Q: What does r²SCAN give for AgGe2Si21O48 (space group P1) (remark: the magnetic order is undecided)?
A: The net magnetization is 0.04 Bohr magnetons per atom.

Task: estimate the r²SCAN result for BaMn₂As₂ (space group No. 139).
Answer: G 30 GPa and Young's modulus E 74 GPa

Q: What does r2SCAN+rVV10 give for Cd4ZnS5 (space group I-4)?
A: The calculated minimum direct band gap is 1.67 eV.

Task: estimate the r2SCAN+U result for Sr₁₆Sc₇TiW₈O₄₈ (space group No. 2).
Answer: formation energy per atom -3.16 eV/atom

Q: What does r²SCAN give for Ca₃Y₂Si₃O₁₂ (space group No. 230)?
A: The density is 3.86 g cm⁻³, the energy relative to competing phases is 19 meV atom⁻¹ and the E_coh per atom is 6.56 eV/atom.

Q: What does r2SCAN+rVV10 give for a (21-31)-oriented Ta₆Nb surface (space group No. 148)?
A: The electron work function is 4.91 eV.

Task: estimate the G0W0@r2SCAN result for Li3LaSb2 (space group P-3m1) (start: r²SCAN).
Answer: minimum direct band gap E_g (G0W0 on r2SCAN) 1.22 eV and ΔE_g (direct minus fundamental, G0W0 from r²SCAN) 0.82 eV

Q: What does an optimally tuned hybrid (PBE-based, from HSE06's permittivity, with a spin-orbit correction) give for KAg₂PS₄ (space group No. 121) (permittivity: HSE06)?
A: The calculated direct–fundamental bandgap difference (optimally tuned hybrid functional) is 0.53 eV.

Task: estimate the r²SCAN result for PrSi₂ (space group No. 141).
Answer: average formation energy E_f for a vacancy set 0.41 eV

Q: What does r²SCAN give for interstitial H in LaNi4Si (space group Cmmm)?
A: The binding energy of a single interstitial H atom is 0.22 eV, the volume change on inserting one H atom is 3.5 Å^3 and the M_tot(host cell + one H atom) − M_tot(host cell) is 0.00 μ_B.

Q: What does HSE give for BaTaO₂N (space group No. 123)?
A: The calculated band gap is 1.53 eV.
Measurements on BaTaO2N (Pm-3m) find a band gap of 1.88 eV (powder, UV-vis diffuse reflectance).

Task: estimate the r²SCAN result for LaIr3Ge2 (space group P6/mmm).
Answer: lowest energy change on exchanging the positions of two dissimilar atoms 2.81 eV